First-principles data

We ran DFT (r2SCAN) on the (0001) face of Zr$_{19}$N$_{20}$ [P-3m1] and found that its surface energy is 0.2 J/m².

When Al$_{10}$CoMn$_{9}$ [P4/m] is calculated with DFT (r2SCAN), the net moment is 0.1 μB per atom.

We ran r²SCAN+rVV10 on a neutral Ba-site vacancy in Ba$_{5}$Sb$_{2}$O$_{2}$ [P4/mmm] (Ba-rich) and found that its defect formation energy is 3.4 eV.

When SrYPd₆B [F4̄3m] is calculated with DFT (r2SCAN), the density is 9.23 g/cm³, the energy above competing phases is -1 meV/atom, the cohesive energy is 4.80 eV/atom and the states at Fermi level is 0.31 per eV per atom.

When Al$_{7}$LiO$_{2}$N$_{6}$ [Pmc2$_{1}$] is calculated with DFT (r2SCAN), the net moment is 0.0 μB per atom.

We ran G0W0 from r²SCAN on V$_{2}$Zn$_{3}$O$_{8}$ [P-1] and found that its least direct gap by G0W0 from r2SCAN is 4.78 eV and its excess of the least direct gap over the band gap by G0W0 from r2SCAN is 0.18 eV. In the lab, V2Zn3O8 (Cmce) shows a band gap of 2.96 eV (powder, UV-vis absorption edge with integrating sphere).

We ran hybrid DFT (HSE06) on Zr$_{2}$N$_{2}$Te [P4$_{2}$/nmc] and found that its calculated least direct gap is 1.60 eV and its calculated band gap with spin-orbit coupling is 1.39 eV.

We ran r²SCAN, an upper bound on Sc$_{4}$Sr$_{3}$O$_{9}$ [R3] and found that its depth of the polar well is 4.4 meV per atom and its barrier to reversing the polarisation is 4.4 meV per atom.

We ran r²SCAN+rVV10 on Ag$_{8}$BaS$_{5}$ [P2$_{1}$/m] and found that its shear modulus is 16 GPa and its Young's modulus is 44 GPa.

When NiPb$_{2}$F$_{6}$ [P-3] is calculated with r²SCAN+U+rVV10, the bulk modulus is 83 GPa.

When Zn$_{2}$Cu$_{3}$Pd [C2/m] is calculated with DFT (r2SCAN), the net moment is 0.0 μB per atom.

When Ti$_{9}$N$_{10}$ [Cmmm] is calculated with DFT (r2SCAN), the volume is 10 Å³ per atom.

When the (111) surface of Cs8PdI6 [I4/mmm] is calculated with r²SCAN+rVV10, the surface energy is 0.2 J/m².

We ran r²SCAN+rVV10 on Be$_{3}$MgTe$_{4}$ [I-42m] and found that its shear modulus is 30 GPa and its Young's modulus is 75 GPa.

When Sn$_{2}$Cu$_{5}$Mn [Amm2] is calculated with DFT (r2SCAN), the energy of formation is 0.0 eV per atom.

When SnCaTeO$_{6}$ [P-31c] is calculated with r²SCAN+rVV10, the bulk modulus is 112 GPa.